## Mg4HfZrFe2Rh8 in No. 139
PBEsol results
remark: doubtful: the average over energy may be far from the value at the Fermi level itself, and can even change the other way
density of states within about 0.4 eV of the Fermi level: 0.376 states/eV per atom
spin polarisation near the Fermi level: -7.00 %

## Fe3Mn2Pt4Ni3 in No. 10
PET-OMat-S (machine-learned potential) results
remark: not the ground state
volume: 13.3 Å³/atom

## Li2PbSnS2Se2 in No. 3, (001) in-plane biaxial strain of +1.5%
HSE06 results
volume: 24.5 Å³/atom

## Cs3Au2I in No. 15
HSE06 results
density: 4.636 g/cm³
mean distance to the nearest neighbour: 3.755 Å
lattice constant a: 9.308 Å
lattice constant b: 16.14 Å
lattice constant c: 9.299 Å
β of the conventional cell: 109.4 °

## HgF in No. 225
SevenNet-l3i5 (machine-learned potential) results
remark: doubtful: it includes the strain energy of another functional's geometry
energy relative to the I4/mmm structure: 298.1 meV/atom

## Y2Ir6Al in No. 12
PBEsol results
density of states within about 0.2 eV of the Fermi level: 0.719 states/eV per atom

## V3Co4Ge2Si2 in Immm
PBEsol results
volume: 12.2 Å³/atom

## C2H6N10O2 in P-1, at 4.5 GPa
evGW0@r2SCAN results
calculated smallest direct gap: 5.803 eV

## PdSe2 in No. 205, P = 4 GPa
r2SCAN results
lattice constant a: 6.156 Å
density: 7.527 g/cm³
mean distance to the nearest neighbour: 2.450 Å
experiment: PdSe2 (distorted pyrite-type orthorhombic, Pbca) at ambient pressure: density = 6.77 g/cm³

## La4Ti3O12 in No. 148, +5.4% shear deformation between [11-20] and [1-100]
MACE-MPA-0+D3(BJ) (machine-learned potential) results
energy relative to the unstrained cell: 9.650 meV/atom
shear stress: 4.698 GPa

## C8H6I2N2 in No. 29
r2SCAN+D3(BJ) results
energy of formation: -0.04 eV/atom

## Ti2N2Te in No. 164
r2SCAN+D3(BJ) results
calculated band gap: 0.00 eV

## MnFe8Pd3 in No. 47
SevenNet-0 (machine-learned potential) results
energy of formation: -0.01 eV/atom

## NiPt3 in No. 221, keeping the NiCd3 lattice
PBEsol results
bulk modulus: 68 GPa

## Ta7Ni6 in R-3m
EAM (force field) results
bulk modulus: 149 GPa

## rock-salt InN in No. 225
LDA results
volume: 12.3 Å³/atom
experiment: InN (P63mc): volume = 15.39 Å³/atom (diffraction)